Calculated properties

HSE12 predicts that VW2N3 (space group R32) has a calculated band gap of 0.00 eV. HSE06 hybrid DFT gives monoclinic RhTlLi2O4 (space group P2/m, monoclinic) a calculated band gap of 2.33 eV. LDA (VWN) gives orthorhombic Ir5Ta (space group Cmmm, orthorhombic) (+1.5% equibiaxial strain in (001), other strain components zero) a calculated band gap of 0.00 eV. HSE06 hybrid DFT gives hexagonal AlIn2P3 (space group P6_3mc, hexagonal) a calculated band gap of 2.01 eV. M06-2X predicts that monoclinic Tl3Sr2BaS3Cl3 (space group Cm, monoclinic) (+2% equibiaxial strain in (001), other strain components zero) has a calculated band gap of 5.25 eV. In experiments on Ar (Fm-3m) at ambient pressure, the band gap is 14.2 eV (exciton series limit in absorption and reflection). r2SCAN+D3(BJ) gives cubic Ar (space group Pm-3n, cubic) (pressurized to 6 GPa) a calculated band gap of 9.77 eV. HSE06 hybrid DFT gives trigonal MoSiN2 (space group P3m1, trigonal) (at the lattice parameters of MoAlN2) a calculated band gap of 0.00 eV. r2SCAN+rVV10 gives tetragonal Bi2Mn2Ba (space group I4/mmm, tetragonal) (pressurized to 1.5 GPa) a calculated band gap of 0.33 eV. In experiments on unstrained La4Se3O4 (Amm2), the band gap is 1.89 eV (diffuse reflectance). DFT-LDA gives orthorhombic La4Se3O4 (space group Amm2, orthorhombic) (biaxial ε_∥ = -0.8%, (010) plane) a calculated band gap of 1.10 eV. HSE06 hybrid DFT predicts that Ca4Sc2Ga4O13 (space group I-42m) has a calculated band gap of 4.92 eV. r2SCAN+SOC predicts that tetragonal Nb2TaC2 (space group P4/mbm, tetragonal) has a calculated band gap of 0.00 eV. HSE06 hybrid DFT gives SnGe7Si4 (space group P1) (+1.6% biaxial strain in the (001) plane) a calculated band gap of 0.58 eV. HSE06 hybrid DFT gives shirokshinite (Mg2NaKSi4O10F2) a calculated band gap of 7.18 eV. DD-PBE0 gives Sc3In2AlN6 (space group P2/m) a calculated band gap of 1.65 eV. When unstrained V2AlC (MAX phase, P63/mmc) is measured, the band gap is 0 eV (a metal, no gap). optB88-vdW predicts that V2AlC MAX phase (space group P63/mmc) (+3% uniaxial strain along [1-100]) has a calculated band gap of 0.00 eV. r2SCAN meta-GGA predicts that MgGeAs2 (space group I-42d) has a calculated band gap of 1.19 eV.